Computed values

cubic perovskite SrTaO3 (Pm-3m); DFT (PBEsol); theoretical density 8.075 g/cm³; average nearest-neighbor distance ⟨dNN⟩ 2.178 Å; unit-cell edge length a 4.023 Å; average Ta-site bond length (6 nearest neighbors) 2.011 Å [lab value: SrTaO3 (Pm-3m): a = 4.05 Å (film, 74 nm, FFT of cross-sectional TEM image)]
NiAs-type MoN, -0.5% biaxial strain in the (0001) plane; SevenNet-l3i5 (machine-learned potential); volume 10.1 Å3/atom [lab value: unstrained MoN (P63mc): volume = 10.01 Å³/atom (diffraction)]
WMo2N3 (C2/m), C2/m order with 50% unlike pairs; r2SCAN meta-GGA; volume 10.0 Å3/atom
Tl2Al5 (C2/m); PET-OMAD-S (machine-learned potential); frequency of the lowest Γ-point optical mode (negative values denote imaginary frequencies) 17.42 cm-1
PdHg2Zn (Pmm2), -1.5% biaxial strain in the (001) plane; DFT (PBEsol); unit-cell edge length a 3.040 Å; lattice constant b 4.425 Å; cell length c 5.156 Å; theoretical density 13.72 g/cm³; average nearest-neighbor distance ⟨dNN⟩ 2.756 Å; distance from mercury to the closest atom in its first coordination shell 2.830 Å
Si2GeO6 (C222), +1.6% biaxial strain in the (001) plane; DFT (PBEsol); average electron effective mass 0.54 m_0
AlB2P3 (P3m1); rVV10; formation enthalpy 0.01 eV atom⁻¹
InAlPBr (P4mm); DFT-LDA; near-Fermi-level density of states (DOS, window half-width ≈ 0.2 eV) 0.385 states/eV per atom; average vF 4.547 10⁵ m/s
YInGaN3 (C2/m), at 6 GPa; DFT (PBE); average electron effective mass 0.13 m_0
NiTiF6 (Fm-3m); PBE+U; magnetic moment 0.25 μ_B/atom
InScO3 (R3c); HSE06 hybrid DFT; computed energy gap 4.18 eV
ordered In0.25Ga0.5Al0.25As (Pm); DFT (PBE); theoretical density 4.806 g/cm³; average nearest-neighbor distance ⟨dNN⟩ 2.506 Å; unit-cell edge length a 7.170 Å; lattice constant b 4.137 Å; cell length c 7.176 Å; cell angle beta (conventional cell) 109.4 deg
ordered Mg0.5Zn0.5O (R3m), +2% biaxial strain in the (10-10) plane; PBE0@PBE; computed minimum direct band gap 3.923 eV [lab value: Mg0.5Zn0.5O (alloy, P63mc): band gap = 4.5 eV (film)]
AgCu2N (P4/mmm); DFT (PBEsol); elastic tensor component C44 12.22 GPa; Poisson's ratio νH in the Hill approximation 0.362
CaMg3H8 (Immm); GLLB-SC; computed minimum direct band gap 6.355 eV
AlB2Sb2P (P3m1); revTPSS; near-Fermi-level density of states (DOS, window half-width ≈ 0.4 eV) 0.221 states/eV per atom
Ti2V2CN (C2/m), -0.5% biaxial strain in the (001) plane; PET-OMAD-S (machine-learned potential); energy relative to the unstrained structure 1.015 meV atom⁻¹; mean in-plane stress (negative in compression) -2.724 GPa
MoPt2 (Immm), -1.2% biaxial strain in the (001) plane; DFT (PBE); longest Pt bond length in the first coordination shell 2.842 Å; perpendicular strain ε⊥ along the (001) normal 0.863 %
Cs2AgYCl6 (Fm-3m), +4.5% uniaxial strain along [001], other dimensions held; DFT (PBE); computed minimum direct band gap 4.053 eV
ordered BaZr0.5Ti0.5O3 (P4/mmm); PET-OMat-S (machine-learned potential); volume 14.2 Å3/atom
GaTe, two-dimensional structure; DFT (PBEsol); valence band maximum below the vacuum level 5.36 eV
InBSb2 (R3m), at 1.5 GPa; r2SCAN+D4; near-Fermi-level density of states (DOS, window half-width ≈ 0.2 eV) 0.168 states/eV per atom
TiWO5 (I4mm); LDA+U; computed minimum direct band gap 0.740 eV
ordered Sn0.125Ge0.25Si0.625 (P3m1), at 2 GPa; GFN1-xTB (tight binding); volume 23.0 Å3/atom